Simulation summary

vdW-DF-cx run on NbMoSe4 [Cm] finished: formation enthalpy = -0.78 eV per atom
PBEsol run on D019 WCo3 [P63/mmc], neutral boron interstitial defect, W-rich limit, 24-atom supercell finished: E_f = 0.88 eV
PBE run on In4S5Se [C2], (100) face, 19.5 Å thick film finished: γ_surf = 0.32 J m-2
PBEsol run on ε-Cu3Sn [Pmmn], (100) face, 4.3 Å thick film finished: density of electronic states g(E) within roughly 0.2 eV on either side of the Fermi level = 0.515 states/eV per atom
PBE run on K3Ca2SbO6 [Fddd] finished: theoretical widest band gap in the vicinity of the Fermi level = 2.871 eV, theoretical electronic gap between occupied and empty levels = 2.871 eV
PET-MAD-S 1.6 (machine-learned potential) run on Zr2AlP [Pmn21] finished: cell volume per atom = 17.9 Å³/atom
PBE+D3(BJ) run on AlGaCl6 [C2] finished: low-frequency dielectric constant = 6.6
r2SCAN run on Sc2In3AlN6 [Pm], neutral scandium vacancy (site 1 of 2), pure-element reservoirs, 24-atom supercell finished: E_f = 8.93 eV
r²SCAN+rVV10 run on Pt3Pd2 [C2/m], nickel substituting for palladium, 1/12 substitution finished: total spin moment per cell = 8.293 μB, largest atomic spin magnetic moment = 1.173 μB
PBEsol run on WMoO4, chromium substituting for molybdenum in a sheet, 1/6 substitution (remark: doubtful) finished: lattice constant a = 2.790 Å, unit cell dimension b = 4.829 Å, thickness between the outermost atoms = 2.447 Å, ⟨d_NN⟩ (dopant site, 6-fold coordination) = 1.961 Å, per-atom area change ΔA/A_0 = -0.983 %
PET-MAD-S 1.6 (machine-learned potential) run on Ta2O5 (tantalum(V) oxide) [Pmmn] finished: cell volume per atom = 13.8 Å³/atom; vs experiment: Ta2O5 (Pmmm): volume 12.73 Å³/atom (diffraction)
r2SCAN run on Cs2RbSn3I9 [P-3m1] finished: direction-averaged hole mass m_h (harmonic mean) = 0.041 m₀
PBEsol run on MoS2 (molybdenum(IV) sulfide), atomically thin sheet finished: ionisation energy = 5.97 eV
r2SCAN run on wurtzite cadmium(II) sulfide [P63mc], aluminum substituting for cadmium, 1/18 substitution finished: lattice constant a = 4.153 Å, lattice parameter c = 6.787 Å, ⟨d_NN⟩ (dopant site, 4-fold coordination) = 2.293 Å, relative change in volume per atom = -0.492 %
SCAN run on RbKS3 [Cmc21], (100) face, 14.7 Å thick film finished: ionisation energy = 4.82 eV
RPBE run on NaCl-type hafnium monocarbide, (001) face, 9.3 Å thick film finished: vacuum work function = 3.87 eV; vs experiment: HfC (Fm-3m): work function 3.3 eV (approximate value)
revPBE+D3 run on La2S3 (lanthanum(III) sulfide) [Pnma], (010) face, 6.1 Å thick film finished: ionisation energy = 4.70 eV
PBEsol run on Ag2Nb2N3F3 [C2] finished: lattice constant a = 9.752 Å, unit cell dimension b = 5.531 Å, lattice parameter c = 5.854 Å, β (conventional cell) = 126.2 °
BLYP run on Sb3GaSe3STe2, atomically thin sheet (remark: doubtful) finished: ionisation energy = 4.64 eV
PBEsol run on Ti2HfCN2 [Immm], (001) face, 13.9 Å thick film finished: density of electronic states g(E) within roughly 0.2 eV on either side of the Fermi level = 0.401 states/eV per atom
HSE06@PBE run on SrHfCO [R3m], (11-20) surface, 6.9 Å film finished: theoretical direct band gap = 1.554 eV
HSE06 run on Y3In2N5 [R-3m], (11-20) face, 6.9 Å thick film finished: E_vac − E_CBM = 2.67 eV
PET-OMAD-S (machine-learned potential) run on WCu [P4/mmm], (110) face, 14.9 Å thick film finished: γ_surf = 2.72 J m-2
PBE run on Mg2CdZnTe4 [P1], indium substituting for zinc (site 2 of 2), 1/4 substitution finished: theoretical widest band gap in the vicinity of the Fermi level = 0.885 eV, theoretical electronic gap between occupied and empty levels = 0.000 eV